DFT results

At the DFT (PBEsol) level, orthorhombic platinum nickel silicide Pt5NiSi3 (Amm2, orthorhombic) (-2% (001) biaxial strain) shows a cell volume per atom of 13.8 A^3/atom.
At the DFT (PBEsol) level, a 2D sheet of lead fluoride shows an average in-plane Young's modulus of the sheet of 30.19 N/m.
At the DFT (PBEsol) level, monoclinic RbKH4N2 (Pm, monoclinic) (remark: doubtful) shows a directionally averaged hole effective mass (harmonic mean) of 1.464 m₀.
According to DFT (PBE), trigonal lanthanum titanium aluminum oxide LaTiAl2O6 (P-3m1, trigonal) has a ρ_calc of 4.716 g/cc, an average nearest-neighbor distance of 1.940 Å, a length of lattice vector a of 3.448 Å, a c-axis lattice parameter of 11.52 Å and a mean bond length between the Ti site and its 6 nearest neighbours of 2.165 Å.
At the DFT (PBE) level, CdZnC2S6 (R-3) shows a directionally averaged hole effective mass (harmonic mean) of 0.877 m₀.
According to revTPSS, tetragonal lead cobalt zinc selenide Pb2CoZnSe4 (P4/mmm, tetragonal) has a N(E) within ~0.2 eV of EF of 0.362 states/eV per atom and a spin polarization around the Fermi energy of -59.32 %.
According to DFT-LDA, trigonal NbMoSSe3 (P3m1, trigonal) (-0.5% (0001) biaxial strain) has a N(E) within ~0.2 eV of EF of 0.449 states/eV per atom.
At the AM05 level, tetragonal SrNbO2Se (P4/mmm, tetragonal) (at a pressure of 10 GPa) (remark: doubtful) shows a N(E) within ~0.2 eV of EF of 0.278 states/eV per atom.
At the PET-OMat-S (machine-learned potential) level, Ba2Ni5Ge4 (C2/m) (-0.8% biaxial strain in the (010) plane) shows an elastic strain energy of 1.094 meV per atom and an average in-plane normal stress (+ tensile, − compressive) of -1.157 GPa.
At the DFT (PBE) level, TaNbP2 (Imm2) (+2% biaxial strain in the (001) plane, other dimensions held) shows an elastic strain energy of 18.53 meV per atom and an average in-plane normal stress (+ tensile, − compressive) of 9.066 GPa.
At the PET-OMat-S (machine-learned potential) level, Ta6PtAl (Pm-3) shows a formation enthalpy of -0.31 eV per atom.
At the revPBE level, hexagonal W6ZnSiSe6 (P-6, hexagonal) shows a N(E) within ~0.4 eV of EF of 0.321 states/eV per atom.
According to DFT (PBEsol), orthorhombic InGaPSb (Pmm2, orthorhombic) has a cell volume per atom of 26.8 A^3/atom.
At the AM05 level, rhombohedral Fe-Co-Pd compound Fe2Co2Pd (R3m, rhombohedral) (remark: doubtful: it includes the strain energy of another functional's geometry) shows a formation enthalpy of 0.14 eV per atom.
Measurements on unstrained TiN (rock-salt (B1), Fm-3m) find a band gap of 0 eV (a metal, no gap). According to DFT-LDA, δ-titanium nitride (+2.4% (111) biaxial strain) has a theoretical band gap of 0.00 eV.
At the SevenNet-0 (machine-learned potential) level, tetragonal terbium telluride TbTe2 (P4/nmm, tetragonal) (+0.75% (001) biaxial strain) shows an elastic strain energy of 0.678 meV per atom and an average in-plane normal stress (+ tensile, − compressive) of 0.480 GPa.
As measured, SnO2 (P42/mnm) at ambient pressure has a volume of 11.92 Å³/atom (diffraction). According to PET-OMat-S (machine-learned potential), fluorite-type tin dioxide (Fm-3m, cubic) (at a pressure of 3 GPa) has a cell volume per atom of 11.2 A^3/atom.
At the DFT (PBE) level, orthorhombic ordered InSe0.5S0.5 (Pmn21, orthorhombic) shows a theoretical direct gap Eg,dir of 1.482 eV.
At the SevenNet-0 (machine-learned potential) level, orthorhombic calcium aluminum hafnium oxide CaAl2HfO6 (Pmma, orthorhombic) (Pmma configuration, 33% heteroatomic pairs) shows an energy relative to the Imm2 ordering of 62.42 meV per atom.
At the PET-OMat-S (machine-learned potential) level, W2Cu (Fm-3m) shows a formation enthalpy of 1.09 eV per atom.
At the PET-MAD-S 1.6 (machine-learned potential) level, FeSi-type ruthenium monosilicide (P213, cubic) shows a bulk modulus K of 164 GPa.
In the lab, In0.5Al0.5P (zincblende random alloy, F-43m) shows a smallest direct gap of 2.6 eV (film, low-temperature optical absorption). According to GW (G0W0 from PBE), trigonal ordered In0.5Al0.5P (P3m1, trigonal) (+1% (0001) biaxial strain) has a theoretical band gap of 1.87 eV.
According to DFT (PBE), orthorhombic PZT 50/50 (Pmm2, orthorhombic) (-2.25% (001) biaxial strain) (remark: doubtful) has a directionally averaged hole effective mass (harmonic mean) of 0.555 m₀.
At the DFT (PBEsol) level, hexagonal Pd6Si2Ge (P-6, hexagonal) shows a N(E) within ~0.4 eV of EF of 0.210 states/eV per atom.
At the SevenNet-l3i5 (machine-learned potential) level, tetragonal lead tin titanium oxide Pb2SnTiO6 (P4/mmm, tetragonal) (remark: without LO-TO splitting) shows a top zone-centre optical mode of 733 1/cm.
At the DFT-LDA level, orthorhombic GeTiCSn (Pmm2, orthorhombic) (-0.5% (001) biaxial strain) shows a N(E) within ~0.2 eV of EF of 0.591 states/eV per atom.
According to PET-OMat-S (machine-learned potential), orthorhombic HfVAsP (Imm2, orthorhombic) (remark: without LO-TO splitting) has a top zone-centre optical mode of 341 1/cm.
At the PBE0@PBE level, tetragonal lanthanum bismuth aluminum oxide LaBiAl2O6 (P4/mmm, tetragonal) shows a theoretical direct gap Eg,dir of 5.302 eV.
At the vdW-DF-C09 level, hexagonal barium silver arsenide BaAgAs (P63/mmc, hexagonal) (-1.5% (10-10) biaxial strain) shows a theoretical band gap of 0.00 eV.
Measurements on Ta (Im-3m) at ambient pressure find a volume of 18.01 Å³/atom (diffraction). At the PET-MAD-S 1.6 (machine-learned potential) level, bcc tantalum (at a pressure of 8 GPa) shows a cell volume per atom of 17.2 A^3/atom.
According to DFT (PBEsol), VTiTaC3 (I4mm) has a cell volume per atom of 10.0 A^3/atom.
At the DFT-LDA level, tetragonal Fe-Co-Ni compound Fe2CoNi (P4/mmm, tetragonal) (+1% (001) biaxial strain) shows a magnetization M of 1.92 μB/atom.